compound  symmetry  case  functional  remark  result  experimental value
GaAl3N4  P-4m2  -  PBEsol  -  softest optical mode frequency at q = 0 (negative if unstable) 181.6 cm⁻¹  -
ordered Sn<sub>0.3</sub>Si<sub>0.7</sub>  R3m, rhombohedral  biaxial ε<sub>∥</sub> = -0.75%, (0001) plane  PBEsol  -  relative change in the (0001) interplanar spacing 0.354 %  -
In2Ga3Al3N8  Pm  -  PET-OMAD-S (machine-learned potential)  -  isotropic shear modulus μ (Hill approximation) 85.01 GPa; E<sub>Hill</sub> 218.5 GPa  -
cesium hexaiodostannate double perovskite  -  biaxial ε<sub>∥</sub> = -0.5%, (110) plane  PBE  -  ρ<sub>calc</sub> 4.386 g cm⁻³; ⟨d<sub>NN</sub>⟩ 3.205 Å; shortest I–X distance (X in the first shell) 2.908 Å; longest I–X distance (X = first-shell neighbor) 2.910 Å; relative change in the (110) interplanar spacing 0.370 %  -
ordered Cd<sub>0.5</sub>Zn<sub>0.5</sub>S  P-4m2, tetragonal  biaxial ε<sub>∥</sub> = -1%, (110) plane  GW (G₀W₀@PBE)  -  computed min. direct gap 2.201 eV  -
Fe<sub>2</sub>Co<sub>4</sub>ZnSi  R-3m, rhombohedral  -  r2SCAN  doubtful: it includes the strain energy of another functional's geometry  formation energy per atom -0.29 eV/atom  -
YVSe<sub>4</sub>  P-6m2, hexagonal  -  LDA  -  net magnetic moment μ 0.15 μB/atom  -
CaCdAsBr  Pmm2, orthorhombic  -  revPBE+D3(BJ)  -  CBM effective mass 0.26 m0  -
Rb<sub>2</sub>WCl<sub>6</sub>  Fm-3m, cubic  at 1.5 gigapascals  r2SCAN  -  density of states N(E) averaged over approximately E<sub>F</sub> ± 0.2 eV 1.133 states/eV per atom  -
iron  Fm-3m, cubic  biaxial ε<sub>∥</sub> = -0.8%, (001) plane  PET-OMAD-S (machine-learned potential)  -  volume per atom 9.8 A^3/atom  unstrained Fe (Im-3m): volume 11.64 Å³/atom (10 K, diffraction)
MnAl  Pm-3m  -  PBE  -  density of states N(E) averaged over approximately E<sub>F</sub> ± 0.2 eV 0.998 states/eV per atom; average v<sub>F</sub> 2.642 10⁵ m/s; spin polarisation of the electronic states near the Fermi level -81.96 %; largest single-site spin moment (m<sub>max</sub>) 1.834 μ_B  MnAl (τ, P4/mmm): ordered moment 1.94 μB (for Mn)
ordered AlAs<sub>0.5</sub>Sb<sub>0.5</sub>  P3m1, trigonal  -3% biaxial strain parallel to (0001), zero out-of-plane strain  GW (G₀W₀@PBE)  -  computed min. direct gap 1.134 eV  -
LiSrP  P-62m, hexagonal  -  PBEsol  -  direction-averaged hole mass m<sub>h</sub> (harmonic mean) 0.288 m0; isotropic shear modulus μ (Hill approximation) 31.72 GPa; E<sub>Hill</sub> 77.49 GPa; single-crystal elastic constant C11 73.96 GPa; single-crystal elastic constant C12 27.54 GPa  -
6H-silicon carbide  P6<sub>3</sub>mc, hexagonal  -  GLLB-SC  -  CBM effective mass 0.61 m0  electron mass 0.69 m_e (6H)
ordered Sc<sub>0.5</sub>Al<sub>0.5</sub>N  C2/m, monoclinic  +1.6% biaxial strain parallel to (010), zero out-of-plane strain  MACE-MPA-0+D3(BJ) (machine-learned potential)  -  strain-induced change in total energy 8.599 meV atom⁻¹; mean in-plane stress σ<sub>∥</sub> (positive = tensile) 8.444 GPa  -
Mg4SSeTe2  P4/mmm  -  PBE  -  volume per atom 23.2 A^3/atom  -
Hg<sub>2</sub>Ga  P-62m, hexagonal  keeping the Ag<sub>2</sub>Ga lattice  r²SCAN+rVV10  -  density of states N(E) averaged over approximately E<sub>F</sub> ± 0.2 eV 0.316 states/eV per atom  -
LaBiFe2O6  R3  -  LDA  -  net magnetic moment μ 0.84 μB/atom  -
Cd<sub>5</sub>MgS<sub>5</sub>Se  P3m1, trigonal  at 0.5 gigapascals  r2SCAN  -  direction-averaged hole mass m<sub>h</sub> (harmonic mean) 0.499 m0  -
Zn2SSe  P3m1  +4.5% biaxial strain in the (0001) plane  PBEsol  -  relative change in the (0001) interplanar spacing -2.723 %  -
ordered Ga<sub>0.5</sub>Sc<sub>0.5</sub>N  C2/m, monoclinic  -  PBE  -  computed energy band gap 1.20 eV  -
SnGeSi<sub>2</sub>O<sub>8</sub>  Pm, monoclinic  +2.4% uniaxial deformation along [001], cell otherwise fixed  rigid-ion Morse (force field)  -  strain-induced change in total energy 7.276 meV atom⁻¹; uniaxial stress (tension positive) 10.03 GPa  -
Mn<sub>2</sub>FeCo  Immm, orthorhombic  biaxial ε<sub>∥</sub> = +0.8%, (001) plane  PBEsol  -  unit-cell edge length a 2.747 Å; b lattice parameter 3.980 Å; c lattice constant 7.932 Å; ρ<sub>calc</sub> 8.606 g cm⁻³; ⟨d<sub>NN</sub>⟩ 2.404 Å; shortest Fe–X distance (X in the first shell) 2.400 Å  -
Sc3PS7  R3m  at 4 GPa  PBE  -  volume per atom 22.0 A^3/atom  -